{"formula": "SrBi2SnS6", "sg": "R3", "xc": "r²SCAN+rVV10", "electrons per atom (filled shells, S 3p)": 4.8, "band centre from the valence band top (filled shells, S 3p) [eV]": -2.23}
{"formula": "benzene I (C6H6)", "experiment": "volume = 10.30 Å³/atom (150 K, diffraction)", "xc": "r²SCAN+rVV10", "volume [Å³/atom]": 9}
{"formula": "Ti5Mn4Pd", "sg": "P4/mmm", "xc": "DFT (r2SCAN)", "plasma frequency [eV]": 3.11, "rms Fermi velocity [×10⁵ m/s]": 3.37, "resistivity times mean free path [×10⁻¹⁶ Ω m²]": 18.4, "lowest plasma frequency [eV]": 1.58, "highest plasma frequency [eV]": 3.64, "resistivity times mean free path along best axis [×10⁻¹⁶ Ω m²]": 13.4}
{"formula": "TiP (titanium monophosphide)", "sg": "P63/mmc", "xc": "DFT (r2SCAN)", "wavelength (dip in reflectance) [nm]": 660, "reflectance (dip in reflectance) [%]": 42}